[r²SCAN] hexagonal HfMoNi6(0001) (P-6m2), NM calculation: surface energy γ = 2.27 J/m²
[PBEsol] orthorhombic Co2NiGe2 (Pmma): calculated band gap = 0.00 eV
[r²SCAN] NiIrSi (Pnma) (remark: the magnetic order is undecided): magnetization M = 0.03 μB per atom
[PBEsol] orthorhombic Zr4AlC2(130) (Cmcm): surface energy γ = 1.90 J/m²
[HSE06] RbZn2(BO3)Cl2 (R32): calculated band gap = 5.54 eV [experiment: optical gap 6.25 eV (UV absorption edge)]
[r²SCAN+D3] tetragonal Ga2SiTe(101) (I-42d): IE (semilocal DFT) = 4.73 eV, χ (semilocal DFT) = 3.65 eV
[the study of doping limits (r²SCAN, against HSE06's band edges)] orthorhombic SrAu2P4 (Fddd): n-type doping limit (E_CBM − EF) = -0.32 eV
[r²SCAN+rVV10] tetragonal CuMg2AlSe4 (I-42m): crystallographic density Dx = 4.00 g cm⁻³, signed distance to the hull of all other phases (positive above) = 29 meV atom⁻¹, cohesive energy = 3.87 eV/atom